DFT results

Compound; Space group; System; Functional; Computed E_g^dir [eV]; experiment
indium phosphide (InP); -; ε_biax = -1% in the (001) plane; GW (G0W0 from PBE); 1.053; unstrained InP (zincblende, F-43m): band gap 1.42 eV (0 K)
trigonal Al1 As3 Ga2; P3m1, trigonal; ε_biax = +1.6% in the (0001) plane; GW (G0W0 from PBE); 0.858; -
BaPbHf2O6; Pmm2; -; HSE06@PBE; 4.975; -
tetragonal Hf1 O8 Ti1 Zr2; P4̄2m, tetragonal; -; PBEsol; 3.422; -
hexagonal Mo1 Te4 W1; P6̄m2, hexagonal; -; GW (G0W0 from PBE); 1.259; -
trigonal magnesium orthogermanate (Mg₂GeO₄); P3̄m1, trigonal; (0001)-plane biaxial strain: +1%, cell clamped out of plane; HSE06@PBE; 5.049; Mg2GeO4 (spinel, Fd-3m): optical gap 5.1 eV (film, spectroscopic ellipsometry)
cubic Ca2 O6 P1 Sb1; Fm3̄m, cubic; -; GLLB-SC; 4.244; -
ferroelectric orthorhombic zirconia; -; -; GW (G0W0 from PBE); 5.501; ZrO2 (monoclinic, P21/c): smallest direct gap 5.3 eV (electron energy loss spectroscopy)
InAl4Sb5; Cm; -; MS2; 1.534; -
LiBiO3; R-3c; -1% biaxial strain in the (0001) plane; mBJ; 1.209; unstrained LiBiO3 (Pccn): optical gap 1.7 eV (diffuse reflectance)
monoclinic O8 Si1 Zr3; C2/m, monoclinic; -; PBE; 2.457; -
InS; -; sheet, -1.5% uniaxial strain in its plane, at right angles to a shortest lattice vector; HSE06@PBE; 2.589; -
monoclinic titanium orthosilicate (TiSiO₄); P2₁, monoclinic; at the lattice parameters of SiGeO₄; rSCAN; 4.773; -
tetragonal Hf1 O8 Zr3; P4̄m2, tetragonal; ε_biax = -0.8% in the (001) plane; HSE06; 5.887; -
Hg3S2Te; C2; +3.6% biaxial strain in the (100) plane, other dimensions held; HSE06; 1.396; -
gallium arsenide (GaAs); -; ε_biax = -1.5% in the (110) plane; PBE0; 1.573; unstrained GaAs (zincblende, F-43m): band gap 1.42 eV (300 K, spectroscopic ellipsometry)
rhombohedral Al3 Ga1 O6; R3, rhombohedral; -; PW91; 4.950; Al3 Ga1 O6 (alloy, R-3c): band gap 7.88 eV (film, XPS energy-loss onset)
orthorhombic Mo1 O9 W2; Cmmm, orthorhombic; -; PBEsol; 0.973; -
hexagonal zinc selenide (ZnSe); P6₃mc, hexagonal; at the lattice parameters of ZnS; PBE; 1.852; unstrained ZnSe (wurtzite, P63mc): band gap 2.8 eV
rhombohedral scandium aluminate (ScAlO₃); R3c, rhombohedral; -; PBEsol; 4.745; -
hexagonal As1 I2 K1 Sr2; P6̄m2, hexagonal; -; HSE06; 1.499; -
rhombohedral strontium nitride bromide (Sr₂NBr); R3̄m, rhombohedral; -; HSE06@PBE; 2.967; -
SrCaZr2O6; Fm-3m; -; SCAN; 3.877; -
tetragonal Ge1 Sc2 Te4; I4̄m2, tetragonal; -; PBE; 0.240; -